Computed values

r2SCAN run on Ga8Mn2Pd (space group P4/mmm) finished: shear modulus = 53 GPa, modulus of elasticity = 132 GPa
HSE06 run on O4RuTl (space group P21/c) finished: calculated smallest direct gap = 1.76 eV, crystal density = 8.52 g/cm3
r2SCAN run on GeO2 (space group Fd-3m) finished: bulk modulus = 139 GPa; vs expt.: GeO2 (amorphous): bulk modulus = 23 GPa
mBJ run on GeK2Si (space group P23) finished: calculated TB-mBJ bandgap = 1.78 eV
r²SCAN+U run on Ni3O4 (space group Cmmm) (remark: not an altermagnet) finished: maximum spin polarization of the current over all directions = 0.00 %, maximum altermagnetic splitting ΔE_max = 0.00 eV, mean altermagnetic spin-splitting energy ⟨ΔE⟩ = 0.000 eV
r2SCAN run on LS2 (space group Ccc2) finished: formation enthalpy = -2.8 eV/atom; vs expt.: formation enthalpy = -2560 kJ/mol (powder, 298.15 K, hydrofluoric acid solution calorimetry)
r2SCAN run on LiN2Sb (space group I-42d) finished: magnetic moment = 0.0 μB/atom
DD-RSH-CAM with spin-orbit coupling run on bismuthyl fluoride (space group I41md) finished: calculated VBM–CBM gap = 3.4 eV; vs expt.: BiOF (P4/nmm): band gap = 3.64 eV (optical gap)
r2SCAN run on Fe6Ta4O19 (space group P-31m), (10-10) surface finished: surface energy = 0.7 J/m²
r2SCAN run on Ti3Mo (space group Fm-3m) finished: crystal density = 6.01 g/cm3, energy relative to competing phases = 57 meV atom⁻¹, atomization energy per atom = 4.93 eV/atom, density of states at the Fermi energy = 1.28 per eV per atom
r2SCAN run on FeCo3 (space group Fm-3m) finished: site magnetic moment (max.) = 2.94 Bohr magnetons, net magnetization = 2.24 T, abs(P(E_F)) = 71 %, magnetic energy difference ΔE = E_other − E_FM (lowest-energy other order) = 290 meV per magnetic atom
G0W0@HSE06 run on dicalcium cuprate (space group Immm) finished: spin-conserving E_g^dir (G0W0/HSE06) = 4.45 eV, spin splitting of the conduction band edge (HSE06+G0W0) = 0.00 eV, G0W0 quasiparticle band gap with an HSE06 starting point = 3.97 eV, VBM exchange splitting ΔE_ex (G₀W₀/HSE06) = 0.00 eV; vs expt.: band gap = 1.7 eV (electron spectroscopy)
r2SCAN run on H4LaY (space group P4/mmm) finished: formation enthalpy = -0.8 eV/atom
r2SCAN run on molybdenum(II) oxide (space group P-1) finished: mean atomic volume = 12 Å^3/atom
r2SCAN run on Ca2Mg7Al3P9 (space group P63) finished: magnetic moment = 0.0 μB/atom
r²SCAN+U+rVV10 run on Mn2O7W (space group P3) finished: mean atomic volume = 10 Å^3/atom